First-principles data

Stillinger-Weber (force field) run on Cd3Zn3S5Se (No. 8), ε_biax = +0.5% in the (001) plane finished: average volume per atom = 22.9 Å^3/atom
optB88-vdW run on SrCo2ZrO6 (No. 123) finished: average volume per atom = 10.4 Å^3/atom
Stillinger-Weber (force field) run on wurtzite GaN (P63mc), +2.4% biaxial strain in the (0001) plane finished: average volume per atom = 11.8 Å^3/atom [measured: unstrained GaN (P63mc): volume 11.52 Å³/atom (diffraction)]
PET-OMAD-S (machine-learned potential) run on alpha-quartz silica (No. 154), uniaxial [1-100] strain of -1.5% finished: average volume per atom = 12.7 Å^3/atom [measured: unstrained SiO2 (P3221): volume 12.56 Å³/atom (diffraction)]